[HSE06@PBE] GeSe2O6 in P21/c: calculated band gap Eg = 5.69 eV; vs measured: band gap = 5.27 eV (powder, optical diffuse reflectance)
[MACE-MPA-0 (machine-learned potential)] Hg₂Sr₃ (1 0 0) in No. 127, 13.7 Å thick layer: surface energy γ = 0.43 J/m²
[DFT-PBEsol] BiLuLi₂S₄ in No. 12: shortest nearest-neighbor distance = 2.661 Å
[PBE+D3(BJ)] WS₂ in No. 194, freestanding sheet, 1 monolayer: cleavage energy = 0.56 J/m²